DFT results

r2SCAN meta-GGA predicts that the TaFr2OCl5 (100) surface [I4mm] (14.2 Å thick film) has an E_vac − E_VBM of 7.0 eV.

HSE06 hybrid DFT predicts that the Sr2SbBr (101) surface [I41/amd] (11.6 Å thick film) has an E_vac − E_VBM of 3.3 eV.

GGA-PBEsol predicts that the KCl2 (010) surface [C2/m] (4.3 Å thick film) has an E_vac − E_VBM of 6.4 eV.

HISS+SOC predicts that the Ga2HgPo4 (101) surface [I-42m] (5.5 Å thick film) has an E_vac − E_VBM of 5.0 eV.

vdW-DF predicts that the RhAgRb2Cl6 (110) surface [Fm-3m] (7.0 Å thick film) has an E_vac − E_VBM of 5.8 eV.

GGA-PBEsol predicts that the cadmium(II) sulfide (010) surface [Pmmn] (12.7 Å thick film) has an E_vac − E_VBM of 6.0 eV. As measured, CdS (P63mc) has an ionisation energy of 7.26 eV (photoemission).

HISS gives the Ga2GeTe (110) surface [I-42d] (4.2 Å thick film) an E_vac − E_VBM of 5.6 eV.

BEEF-vdW gives the LiPoO2Br (010) surface [P21/m] (4.1 Å thick film) an E_vac − E_VBM of 7.0 eV.

HSE06 hybrid DFT predicts that the ordered Hg0.5Zn0.5S0.5Se0.5 (010) surface [Pm] (10.1 Å thick film) has an E_vac − E_VBM of 6.2 eV.

GGA-PBEsol predicts that the (11-20) surface of MgCd3STe3 [R3m] (4.5 Å film) has an E_vac − E_VBM of 5.7 eV.

GGA-PBEsol gives the (001) surface of PtSbAs [P213] (12.4 Å film) an E_vac − E_VBM of 4.8 eV.

r2SCAN meta-GGA gives the (11-20) surface of CdZnSe2 [R3m] (4.1 Å film) an E_vac − E_VBM of 6.1 eV.

r2SCAN meta-GGA predicts that the copper(II) pyrovanadate (010) surface [Fdd2] (10.2 Å thick film) (remark: not the ground state) has an E_vac − E_VBM of 6.9 eV.

GGA-PBEsol predicts that the (100) surface of K2NaTiOF5 [I4mm] (8.8 Å film) has an E_vac − E_VBM of 6.9 eV.

HSE06 hybrid DFT gives the (110) surface of Ba2AuSb [Fm-3m] (8.6 Å film) an E_vac − E_VBM of 3.3 eV.

HISS predicts that an ultrathin sheet of MoSeTe [Imm2] (2-layer) has an E_vac − E_VBM of 5.5 eV.

HLE16 predicts that the HfCu2Se3 (110) surface [C2/m] (3.7 Å thick film) has an E_vac − E_VBM of 7.1 eV.

rev-vdW-DF2 predicts that the IrPTe (010) surface [Pca21] (18.2 Å thick film) has an E_vac − E_VBM of 5.2 eV.

HISS gives the Zn2MgTe3 (100) surface [I-4m2] (6.5 Å thick film) an E_vac − E_VBM of 6.1 eV.

HSE06 hybrid DFT predicts that the ordered In0.5Al0.5Bi (110) surface [I-42d] (7.0 Å thick film) has an E_vac − E_VBM of 4.6 eV.

HSE06 hybrid DFT gives a neutral missing selenium atom (site 4 of 5) in a sheet of Sn4TiS5Se5 (30-atom host supercell) an E_vac − E_VBM of 6.3 eV.

rev-vdW-DF2 predicts that a neutral missing tin atom in a sheet of SnPdSe4 (36-atom host supercell) has an E_vac − E_VBM of 5.4 eV.

MS-B86bl predicts that a sheet of TiSn3S2Se6 [Cm] (1 layer) has an E_vac − E_VBM of 5.9 eV.

r²SCAN+D3(BJ)-ATM gives the (110) surface of Zn2SnSiN4 [Pmn21] (8.4 Å film) an E_vac − E_VBM of 4.8 eV.

GAM gives the (100) surface of CdZn2Te3 [Cmc21] (19.7 Å film) an E_vac − E_VBM of 5.2 eV.

HSE06 hybrid DFT predicts that the (010) surface of InAl4As3Sb2 [Cm] (6.3 Å film) has an E_vac − E_VBM of 5.6 eV.

SCAN+rVV10 gives the NaCl-type radium oxide (110) surface (16.0 Å thick film) an E_vac − E_VBM of 2.7 eV.

TM gives the SnZnPSb (010) surface [Cc] (12.7 Å thick film) an E_vac − E_VBM of 4.8 eV.

r2SCAN meta-GGA gives the yttrium disulfide (010) surface [C2/m] (6.4 Å thick film) an E_vac − E_VBM of 4.8 eV.

HSE06 hybrid DFT predicts that the InCdAsS (11-20) surface [R3m] (6.3 Å thick film) has an E_vac − E_VBM of 5.8 eV.

r2SCAN meta-GGA predicts that the ordered ScP0.5As0.5 (11-20) surface [P63/mmc] (7.5 Å thick film) has an E_vac − E_VBM of 4.4 eV.

TASK gives an ultrathin sheet of ZnSnSSe [P3m1] (2-layer) (remark: doubtful) an E_vac − E_VBM of 5.1 eV.